BEEF-vdW gives cubic GdSc₃Cu₁₆Ga₄ intermetallic (P4̄3m, #215) a net magnetic moment μ of 0.29 Bohr magnetons per atom.
v2-sregTM gives rhombohedral terbium thallium selenide TbTlSe₂ (R3̄m, #166) a net magnetic moment μ of 1.49 Bohr magnetons per atom.
PBEsol+SOC predicts that the (100) surface of CeTiGe (I4/mmm) (4.0 Å film) has a net magnetic moment μ of 0.63 Bohr magnetons per atom.
HISS predicts that the (010) surface of orthorhombic iron cobalt silicide FeCoSi (Pnma, #62) (5.6 Å film) has a net magnetic moment μ of 1.56 Bohr magnetons per atom.
hybrid DFT (HSE06) predicts that orthorhombic Co₂FeCr₃Y₂C₂ (Fmmm, #69) (remark: not the ground state; doubtful: the cell isn't fully relaxed) has a net magnetic moment μ of 1.41 Bohr magnetons per atom.
DFT-PBEsol predicts that the (010) surface of orthorhombic strontium nickel zinc fluoride SrNi₂ZnF₈ (Cmmm, #65) (10.5 Å film) has a net magnetic moment μ of 0.33 Bohr magnetons per atom.
hybrid DFT (HSE06) gives MnSi2 (I4/mmm) a net magnetic moment μ of 0.33 Bohr magnetons per atom.
DFT (LDA) gives the (100) surface of monoclinic strontium chromium oxide Sr₃Cr₂O₈ (C2, #5) (4.3 Å film) a net magnetic moment μ of 0.15 Bohr magnetons per atom.
DFT-PBEsol predicts that the (101̄0) surface of hexagonal Mg₂MnNi₃ intermetallic (P6₃/mmc, #194) (4.2 Å film) has a net magnetic moment μ of 0.72 Bohr magnetons per atom.
PBEsol+SOC gives the (0001) surface of trigonal Mn₂Ga₂Sn intermetallic (P3̄m1, #164) (5.0 Å film) a net magnetic moment μ of 1.43 Bohr magnetons per atom.
DFT-PBEsol gives the (100) surface of orthorhombic CoNi₃Cu₂ intermetallic (Pmn2₁, #31) (3.7 Å film) a net magnetic moment μ of 0.64 Bohr magnetons per atom.
DFT-PBEsol gives orthorhombic silver chromium tin selenide AgCrSnSe₄ (Imma, #74) a net magnetic moment μ of 0.42 Bohr magnetons per atom.
DFT (r2SCAN) predicts that monoclinic Pt₃VS₃Se₅ (Cm, #8) has a net magnetic moment μ of 0.10 Bohr magnetons per atom.
DFT (r2SCAN) gives the (101) surface of Rh2Co3 (I4/mmm) (5.1 Å film) a net magnetic moment μ of 1.56 Bohr magnetons per atom.
DFT-PBEsol gives the (100) surface of VFePt2 (Pmmn) (6.4 Å film) (remark: doubtful) a net magnetic moment μ of 0.47 Bohr magnetons per atom.
HSE03 predicts that the (010) surface of orthorhombic plutonium nickel carbide PuNiC₂ (Amm2, #38) (6.8 Å film) has a net magnetic moment μ of 1.38 Bohr magnetons per atom.
vdW-DF predicts that the (110) surface of cubic IrCoCuAl intermetallic (F4̄3m, #216) (6.2 Å film) has a net magnetic moment μ of 0.39 Bohr magnetons per atom.
hybrid DFT (HSE06) predicts that the (100) surface of monoclinic Fe₂Pt₄Ni₃ intermetallic (C2/m, #12) (7.8 Å film) has a net magnetic moment μ of 1.29 Bohr magnetons per atom.
rev-vdW-DF2 predicts that orthorhombic CuCoC₈N₁₂ (Cmmm, #65) (remark: not the ground state; doubtful) has a net magnetic moment μ of 0.09 Bohr magnetons per atom.
hybrid DFT (HSE06) predicts that the (11-20) surface of Mg2NiO3 (P-3m1) (8.9 Å film) has a net magnetic moment μ of 0.33 Bohr magnetons per atom.
BEEF-vdW gives the (100) surface of MnCu4S5 (I-4) (8.1 Å film) a net magnetic moment μ of 0.10 Bohr magnetons per atom.
r²SCAN+rVV10 gives YMn3Ga4O12 (Im-3) (remark: not the ground state) a net magnetic moment μ of 0.60 Bohr magnetons per atom.
DFT-PBEsol predicts that the (101̄0) surface of rhombohedral W₂Co₃Ni₃ intermetallic (R32, #155) (7.7 Å film) has a net magnetic moment μ of 0.14 Bohr magnetons per atom.
DFT-PBEsol gives the (110) surface of M-type TaGdO₄ (C2/c, #15) (4.8 Å film) a net magnetic moment μ of 1.17 Bohr magnetons per atom.
DFT-PBEsol gives the (001) surface of cubic titanium tin telluride Ti₄SnTe₈ (F4̄3m, #216) (11.2 Å film) a net magnetic moment μ of 0.15 Bohr magnetons per atom.
MVS predicts that Ni3Sn-type Pt₃U has a net magnetic moment μ of 0.50 Bohr magnetons per atom.
PBEsol+SOC predicts that UCu2Ge2 (I4/mmm) has a net magnetic moment μ of 0.43 Bohr magnetons per atom. As measured, it has a saturation moment per atom of 0.348 μB (single crystal, 2 K, SQUID magnetometry).
DFT-PBEsol gives the (110) surface of cubic DyPd₂In intermetallic (Fm3̄m, #225) (4.7 Å film) a net magnetic moment μ of 1.15 Bohr magnetons per atom.
DFT-PBEsol predicts that the (110) surface of Heusler InCu₂Ce (4.7 Å film) has a net magnetic moment μ of 0.26 Bohr magnetons per atom.
DFT-PBEsol predicts that the (110) surface of zircon-type CrLuO₄ (7.4 Å film) has a net magnetic moment μ of 0.17 Bohr magnetons per atom.
hybrid DFT (HSE06) gives Ba6Os2N6O (R-3) (remark: doubtful: the cells may be in different spin or electronic states, so their differences needn't come from the stated change) a net magnetic moment μ of 0.13 Bohr magnetons per atom.
DFT (r2SCAN) predicts that the (112̄0) surface of rhombohedral Mn₃Fe₃Co intermetallic (R3m, #160) (6.1 Å film) (remark: not the ground state) has a net magnetic moment μ of 3.19 Bohr magnetons per atom.